Computed values

Q: What does DFT-r2SCAN give for ZnV2O6 [R3]?
A: The volume is 11 Å³ per atom.
As measured, ZnV2O6 (C2) has a volume of 11.07 Å³/atom (diffraction).

Q: What does r²SCAN+rVV10 give for AuPH2 [P41]?
A: The calculated band gap is 1.6 eV.

Task: estimate the r²SCAN+rVV10, an upper bound result for potassium dihydrogen arsenate (KH2AsO4) [Fdd2].
Answer: depth of the polar well 10.0 meV per atom and barrier to reversing the polarisation 10.0 meV per atom

Q: What does DFT-r2SCAN give for LiRuAs [P4/nmm]?
A: The resistivity at 300 K is 23 μΩ cm.

Task: estimate the DFT-r2SCAN result for NbBeB [Immm].
Answer: energy of formation -0.7 eV per atom

Task: estimate the r²SCAN+rVV10 result for Ca4P2O [I4/mmm].
Answer: net moment 0.0 μB per atom

Task: estimate the DFT-r2SCAN result for Li2ReRu2Rh3 [P-6m2].
Answer: density 10.78 g/cm³, energy above competing phases 68 meV/atom, cohesive energy 5.03 eV/atom and states at Fermi level 0.90 per eV per atom

Task: estimate the phonons alone in r²SCAN, at 300 K result for BaAg2GeAs [I4mm].
Answer: mean free path of electrons at 300 K in r2SCAN 10.0 nm

Q: What does DFT-r2SCAN give for NaSb(PO4)2 [C2/m]?
A: The volume is 13 Å³ per atom.

Q: What does DFT-r2SCAN give for SrRh2As2 [I4/mmm]?
A: The density is 7.39 g/cm³, the energy above competing phases is -17 meV/atom, the cohesive energy is 4.57 eV/atom and the states at Fermi level is 0.63 per eV per atom.

Task: estimate the DFT-HSE06 result for geikielite (magnesium titanate) [R-3].
Answer: calculated band gap 5.3 eV
In experiments on it, the band gap is 3.7 eV (298 K).

Q: What does DFT-r2SCAN give for LiCu3S8 [P-4]?
A: The mean absorption of a small sphere in water from 400 to 700 nm is 18.3 μm² per μm³.